ScPdZnF₇ (P-1)
functional: r²SCAN
V/N: 13.1 Å3/atom

Rh2PtSn (Pmmn)
functional: r²SCAN
V/N: 15.6 Å3/atom

FeSi2 (Pnma)
functional: r²SCAN
V/N: 12.4 Å3/atom
experiment: FeSi2 (P4/mmm): volume = 12.88 Å³/atom (diffraction)

MgCu₃Si₄O₁₂ (Pmc2₁)
functional: r2SCAN+U
V/N: 11.8 Å3/atom

V₃O₄ (P2/c)
functional: r2SCAN+U
V/N: 10.6 Å3/atom

Be₄LiN₃ (P2₁)
functional: r²SCAN
V/N: 7.4 Å3/atom

ZnGe2(NH3)2(CH3)2SeS3 (P1)
functional: HSE
V/N: 19.8 Å3/atom

Cu₃BaSbO₅ (P222₁)
functional: r²SCAN
V/N: 14.7 Å3/atom

NbN₂ (P4/mmm)
functional: r²SCAN
V/N: 11.8 Å3/atom

ZnCr₂C (P6₃/mmc)
functional: r²SCAN
V/N: 11.3 Å3/atom

Sn₂La₂O₅ (Cmme)
functional: r2SCAN+rVV10
V/N: 20.2 Å3/atom

Ir₂Co₅WB₂ (C2/m)
functional: r²SCAN
V/N: 10.9 Å3/atom

V₂OsO₆ (P-42₁m)
functional: r²SCAN
V/N: 10.1 Å3/atom

InZn₃N₃ (P4₂/nmc), no spin
functional: r²SCAN
V/N: 12.8 Å3/atom

Ga₁₄Cu₆Ni₁₂Sc₆Ge (R3)
functional: r²SCAN
V/N: 13.7 Å3/atom

Ni₂Sr₃O₆ (R-3c)
functional: r2SCAN+U
V/N: 12.7 Å3/atom

Al₃HfSi (P4/nmm)
functional: r²SCAN
V/N: 16.9 Å3/atom

Fe₂Ni₄K₅O₁₆ (P-3m1)
functional: r²SCAN
V/N: 15.3 Å3/atom

WMoO6 (P21/c)
functional: r2SCAN+U
V/N: 13.3 Å3/atom

CaCuMn2Tc4O12 (Immm)
functional: r2SCAN+U
V/N: 10.9 Å3/atom

Pt₂TeSe₄ (P-3)
functional: r2SCAN+rVV10
V/N: 22.8 Å3/atom

La₂SiO₄ (P1)
functional: r²SCAN
V/N: 17.2 Å3/atom

TaZrScN₄ (P4₁22), no spin
functional: r²SCAN
V/N: 12.7 Å3/atom

VO₂F (Cc)
functional: r²SCAN
V/N: 11.4 Å3/atom

GaCuSi₂ (I4/mmm)
functional: r²SCAN
V/N: 15.6 Å3/atom

Be₃Sb₂P₄ (P-1)
functional: r2SCAN+rVV10
V/N: 19.4 Å3/atom

AlAsS₃ (C2/m)
functional: r2SCAN+rVV10
V/N: 21.7 Å3/atom

Sn₂Pb₃GeTe₆ (P-3m1)
functional: r2SCAN+rVV10
V/N: 32.0 Å3/atom

KAlBi (Pbcm)
functional: r²SCAN
V/N: 34.2 Å3/atom

HfFeMnN₃ (C2/m)
functional: r²SCAN
V/N: 10.8 Å3/atom

CoGa2VTe6 (P-3m1)
functional: r2SCAN+rVV10
V/N: 27.1 Å3/atom

CaScSbS (P4/nmm)
functional: r²SCAN
V/N: 24.3 Å3/atom